Computed values

GGA-PBE predicts that CsCl-type TiFe has a magnetization M of 0.00 μ_B/atom.
PBE+D3 predicts that CdI2-type TiCl2 (P-3m1, No. 164) (remark: in its own antiferromagnetic order) has a magnetization M of 0.00 μ_B/atom.
B3LYP predicts that Eu2O2(SO4) (C2/c) has a magnetization M of 1.33 μ_B/atom.
HSE06+D3 predicts that Ta (Im-3m, No. 229) has a magnetization M of 0.00 μ_B/atom.
optB86b-vdW gives La3 Si2 (P4/mbm, No. 127) a magnetization M of 0.00 μ_B/atom.
DFT-LDA predicts that LaRu4P12 (Im-3) has a magnetization M of 0.00 μ_B/atom.
B3LYP predicts that double perovskite Ba2CoWO6 has a magnetization M of 0.30 μ_B/atom. Measurements on Ba2CoWO6 (Fm-3m) find a saturation moment per atom of 0.21 μB (in a saturating field, 1.6 K, pulsed-field magnetization).
revPBE+D3 predicts that cubic KMnF3 (remark: in its own antiferromagnetic order) has a magnetization M of 0.00 μ_B/atom.
AM05 predicts that C15 NbCo2 (Fd-3m) has a magnetization M of 0.00 μ_B/atom.
optB88-vdW predicts that A15 V3Sn (Pm-3n) has a magnetization M of 0.00 μ_B/atom.
r2SCANh predicts that Gd1 Pd3 (Pm-3m, No. 221) has a magnetization M of 1.77 μ_B/atom. In experiments on Gd1 Pd3 (Pm-3m), the saturation moment per atom is 1.75 μB (cubic AuCu3 type, 1.8 K, isothermal magnetisation).
GGA-PBE gives YNi2B2C (I4/mmm) a magnetization M of 0.00 μ_B/atom.
vdW-DF2 gives tetragonal Mn2Sb (P4/nmm) a magnetization M of 0.42 μ_B/atom. When Mn2Sb (P4/nmm) is measured, the saturation moment per atom is 0.627 μB (tetragonal).
r2SCAN+D3 predicts that β-Ti3Au (remark: in its own antiferromagnetic order) has a magnetization M of 0.00 μ_B/atom.
r²SCAN gives Fe2Mo3O8 (P63mc) a magnetization M of 0.01 μ_B/atom.
r2SCAN+U gives Bi2 Fe4 O9 (Pbam, No. 55) (remark: in its own antiferromagnetic order) a magnetization M of 0.00 μ_B/atom.